First-principles data

formula  symmetry  case  method  remark  result  measured
tetragonal zirconium nickel phosphide Zr₄NiP(101) surface  P4/mcc  6.1 Å film  DFT (PBEsol)  -  density of states within about 0.2 eV of the Fermi energy 1.127 states/eV per atom  -
rhombohedral sodium silver iodide Na₄AgI₅  R3̄m  neutral Na vacancy (V(Na)) (site 2 of 2), 30-atom cell, from the pure elements  WC  doubtful: it includes the strain energy of another functional's geometry  formation enthalpy 3.2 eV  -
tetragonal intermetallic Pt₃Ni₂Au(110) surface  P4/mmm  7.7 Å film  r2SCAN meta-GGA  -  magnetic moment per atom 0.5 μB/atom  -
CuAsO₂  -  sheet  DFT-LDA  -  ionisation energy 4.8 eV  -
tetragonal intermetallic Ti₅Pd  P4/mmm  -  r²SCAN+rVV10  -  density of states within about 0.2 eV of the Fermi energy 1.145 states/eV per atom  -
orthorhombic Cu₂SiS₃  Fdd2  substitutional O impurity at the S site (O(S)) (site 3 of 3), 1 in 12  MACE-MPA-0 (machine-learned potential)  -  substitutional energy -2.4 eV  -
hexagonal intermetallic NbNi₃(0001) surface  P6₃/mmc  6.4 Å film  r2SCAN meta-GGA  -  average nearest-neighbor distance 2.515 Å; film thickness t from the outermost nuclear positions 4.143 Å; shortest nearest-neighbor distance 2.482 Å  -
Hf2Zr2TaS10  P-3m1  -  HSE06+D3(BJ)  -  density of states within about 0.4 eV of the Fermi energy 0.175 states/eV per atom  -
tetragonal magnesium nickel carbide Mg₂Ni₄C(001) surface  I4₁/amd  11.2 Å film  DFT (PBEsol)  -  work function Φ 4.1 eV  -
monoclinic Ba₄TeI₄(001) surface  C2/m  10.3 Å film  DFT (PBEsol)  -  density of states within about 0.2 eV of the Fermi energy 0.429 states/eV per atom  -
monoclinic intermetallic Ag₅Cu₆Al  Cm  neutral Ag on the Cu site (Ag(Cu)) (site 1 of 6), 36-atom cell, from the pure elements  DFT (PBEsol)  -  formation enthalpy 0.3 eV  -
Au4GeBi2  P21/m  neutral Ge interstitial, 28-atom cell  DFT (PBEsol)  -  density of states within about 0.4 eV of the Fermi energy 0.384 states/eV per atom  -
Ni  Fm-3m  -  WC  -  density of states within about 0.4 eV of the Fermi energy 1.507 states/eV per atom; spin polarization P close to the Fermi level -65.36 %; maximum site-projected spin moment 0.646 Bohr magnetons  ordered moment 0.62 μB (for Ni, neutron scattering)
tetragonal K₃OBr(100) surface  P4/mbm  10.9 Å film  AM05  doubtful: it includes the strain energy of another functional's geometry  surface energy per unit area 0.3 J/m2  -
monoclinic calcium manganese vanadium oxide Ca₂Mn₂VO₈  C2  -  PET-OMat-S (machine-learned potential)  -  atomic volume 12 Å^3/atom  -
monoclinic cesium palladium bromide CsPdBr₃(010) surface  C2/m  16.1 Å film  HSE06 hybrid DFT  -  calculated VBM–CBM gap 2.8 eV  -
tetragonal intermetallic MoPd₆Al  P4/mmm  substitutional W impurity at the Mo site (W(Mo)), 1 in 4  r2SCAN meta-GGA  -  lattice parameter along the a axis 3.888 Å; length of lattice vector c 7.791 Å; mean distance between the dopant and its 12 nearest neighbours 2.729 Å; ΔV/V (per-atom volumes) 0.029 %  -
trigonal intermetallic Mg₃Y₂Au₄(101̄0) surface  P3̄m1  8.2 Å film  r²SCAN+SOC  -  work function Φ 3.4 eV  -
tetragonal intermetallic FeCo₂PdNi₄  P4̄m2  -  DFT (PBEsol)  -  density of states within about 0.4 eV of the Fermi energy 1.137 states/eV per atom; spin polarization P close to the Fermi level -57.40 %; maximum site-projected spin moment 2.670 Bohr magnetons  -
tetragonal strontium palladium ruthenium germanide SrPdRuGe₂(100) surface  I4̄m2  8.4 Å film  r²SCAN+SOC  doubtful: it includes the strain energy of another functional's geometry  surface energy per unit area 1.3 J/m2  -
hexagonal intermetallic Ru₂CoCu(112̄0) surface  P6̄m2  3.9 Å film  PET-OMat-S (machine-learned potential)  -  surface energy per unit area 2.5 J/m2  -
rhombohedral intermetallic NiCu₂Al₂  R3m  neutral Cu on the Al site (Cu(Al)) (next to 6 Al and 6 Cu), 35-atom cell, from the pure elements  PET-MAD-S 1.6 (machine-learned potential)  -  formation enthalpy -0.2 eV  -
rhombohedral hafnium zirconium selenide HfZr₃Se₈  R3̄m  sheet, 1 layer  r²SCAN+D3(BJ)  -  calculated VBM–CBM gap 0.8 eV  -
spinel Mg₂GeO₄  -  substitutional C impurity at the O site (C(O)), 1 in 32  WC  -  cell spin magnetic moment 2 Bohr magnetons; maximum site-projected spin moment 1.528 Bohr magnetons  -
Nb14VSn  P4/mmm  Ta substituting for Nb (site 3 of 5), 1 in 28  r2SCAN meta-GGA  -  lattice parameter along the a axis 6.609 Å; length of lattice vector c 6.586 Å; mean distance between the dopant and its 8 nearest neighbours 2.874 Å; ΔV/V (per-atom volumes) -0.028 %  -
tetragonal intermetallic La₉Ru₄In₅  I4/mmm  substitutional Zn impurity at the In site (Zn(In)) (8-fold site), 1 in 10  r2SCAN meta-GGA  -  substitutional energy 0.9 eV  -
trigonal hafnium silicide Hf₅Si₄  P3̄1m  neutral Hf vacancy (V(Hf)) (8-fold site), 54-atom cell, Si-rich  DFT (PBEsol)  -  formation enthalpy 1.6 eV  -
orthorhombic intermetallic Mo₂Rh₅Co  Amm2  -  HISS  -  maximum site-projected spin moment 2.326 Bohr magnetons  -
orthorhombic intermetallic Sr₂Au₃AgGa₄  C222  substitutional In impurity at the Au site (In(Au)) (5-fold site), 1 in 9  MACE-MPA-0 (machine-learned potential)  -  substitutional energy 0.8 eV  -
hexagonal hafnium copper telluride Hf₆CuTe₂  P6̄2m  -  DFT (PBEsol)  -  density of states within about 0.4 eV of the Fermi energy 0.586 states/eV per atom  -
trigonal francium silver tin chloride FrAgSnCl₆  P312  -  r2SCAN meta-GGA  -  conduction-band effective mass 1.06 m₀  -
rhombohedral barium lanthanum ruthenium oxide Ba₄LaRu₃O₁₂  R3̄m  substitutional Mo impurity at the Ru site (Mo(Ru)) (site 1 of 2), 1 in 6  r2SCAN meta-GGA  not the ground state  density of states within about 0.4 eV of the Fermi energy 0.322 states/eV per atom; spin polarization P close to the Fermi level -67.88 %; cell spin magnetic moment 8 Bohr magnetons; maximum site-projected spin moment 1.151 Bohr magnetons  -